SCAN predicts that ordered Sc$_{0.25}$Ga$_{0.25}$Al$_{0.5}$N [Cm] (+2.4% biaxial strain in the (010) plane) has a calculated direct gap E$_g$,dir of 3.356 eV.
LAK predicts that ordered Sc$_{0.5}$Al$_{1.5}$BN$_3$ [P3m1] (at 16 GPa) has a calculated direct gap E$_g$,dir of 3.656 eV.
r2SCANh gives ordered SrZr$_{0.5}$Ti$_{0.5}$O$_3$ [I4/m] a calculated direct gap E$_g$,dir of 4.008 eV.
HSE predicts that Al$_2$GaP$_3$ [P3m1] (on the lattice of InAl2P3) has a calculated direct gap E$_g$,dir of 2.722 eV.
mBJ predicts that Y3TaO7 [Cmmm] has a calculated direct gap E$_g$,dir of 4.650 eV.
GGA-PBEsol predicts that Al$_5$Y$_2$BN$_8$ [P3m1] has a calculated direct gap E$_g$,dir of 2.293 eV.
GGA-PBE gives Al$_3$Sc$_2$BN$_6$ [Cm] a calculated direct gap E$_g$,dir of 2.663 eV.
Measurements on unstrained NiAs2 (β, rammelsbergite, marcasite type, Pnnm) find a band gap of 0.05 eV (ceramic, thermal gap, approximate, from data at 400-500 K, resistivity vs temperature). GW (G0W0@PBE) gives NiAs$_2$ [C2/c] (+3% uniaxial strain along [001]) (remark: doubtful: the step to a band edge, which was taken from another method's bands, may not hold here) a calculated direct gap E$_g$,dir of 0.431 eV.
r²SCAN predicts that Li8GeO6 [R-3] has a calculated direct gap E$_g$,dir of 4.951 eV.
In the lab, unstrained CdS (P63mc) shows a band gap of 2.5 eV. GGA-PBEsol gives wurtzite CdS [P63mc] (+3% biaxial strain in the (0001) plane) a calculated direct gap E$_g$,dir of 0.991 eV.
GGA-PBE predicts that Na2TaNbO6 [R3] has a calculated direct gap E$_g$,dir of 2.721 eV.
In the lab, SiO2 (P42/mnm) shows an optical gap of 8.75 eV (single crystal, 290 K, optical absorption threshold). HSE06@PBE predicts that alpha-quartz SiO$_2$ has a calculated direct gap E$_g$,dir of 7.838 eV.
GW (G0W0@PBEsol) gives CaSrPI [Pmm2] a calculated direct gap E$_g$,dir of 2.102 eV.
HSE predicts that SnZrSr$_2$O$_6$ [I4/m] (+1% biaxial strain in the (110) plane) has a calculated direct gap E$_g$,dir of 5.813 eV.
HSE03 gives ordered CdS$_{0.5}$Se$_{0.5}$ [P3m1] (on the lattice of Hg2SSe) a calculated direct gap E$_g$,dir of 1.349 eV.
HSE gives NaLiAs2Se4 [Cm] (+2% uniaxial strain along [010]) a calculated direct gap E$_g$,dir of 0.890 eV.